Calculated properties

- Ti₂Co₄Al₃ (space group P3̄m1, #164): HSEsol calculated E_g 0.00 eV
- Kr (space group Im3̄m, #229): HSE06+D3 calculated E_g 8.64 eV; vs expt.: Kr (Fm-3m): band gap 11.6 eV (exciton series limit in absorption and reflection)
- Ta₄Rh (space group I4/m, #87): HSEsol calculated E_g 0.00 eV
- N-Nb2O5 (space group C2/m), -2.4% biaxial strain in the (001) plane: r2SCAN+D3(BJ)-ATM calculated E_g 2.35 eV; vs expt.: unstrained Nb2O5 (phase not stated): band gap 3.4 eV (approximate)
- Ti₃PtS₆Se₂ (space group P3m1, #156), constrained to the Sn₃PtS₆Se₂ lattice: vdW-DF-C09 calculated E_g 0.23 eV
- BaTiO₃ (space group I4/m, #87): HSEsol calculated E_g 3.90 eV; vs expt.: BaTiO3 (P4mm): band gap 3.2 eV (undoped)
- SrCaTi4O10 (space group P1), -3% biaxial strain in the (100) plane: PBEsol calculated E_g 2.82 eV
- C₁₄H₉I (space group Pnma, #62): DD-RSH-CAM calculated E_g 4.26 eV
- IrPtNi₂Al₄ (space group R3̄m, #166): MS-PBEl calculated E_g 0.00 eV
- CaFeIrGe2 (space group F222), I-4m2 order: PBEsol+DMFT calculated E_g 0.00 eV
- GaAl₆NAs₆ (space group Cm, #8): GLLB-SC calculated E_g 1.23 eV
- CaZnSiGeN₄ (space group I4̄, #82), (001)-plane biaxial strain: +2%: rVV10 calculated E_g 2.10 eV
- HfZr₂Se₆ (space group P3̄1c, #163), (0001)-plane biaxial strain: +2%: HLE17 calculated E_g 0.75 eV
- AsOF (space group Pnma, #62): rev-vdW-DF2 calculated E_g 4.08 eV
- CsMnCl₃ (space group Pm3̄m, #221), (001)-plane biaxial strain: +1.5%: PBEsol+DMFT calculated E_g 4.24 eV
- SrAu₂In₂ (space group P4/nmm, #129): WC calculated E_g 0.00 eV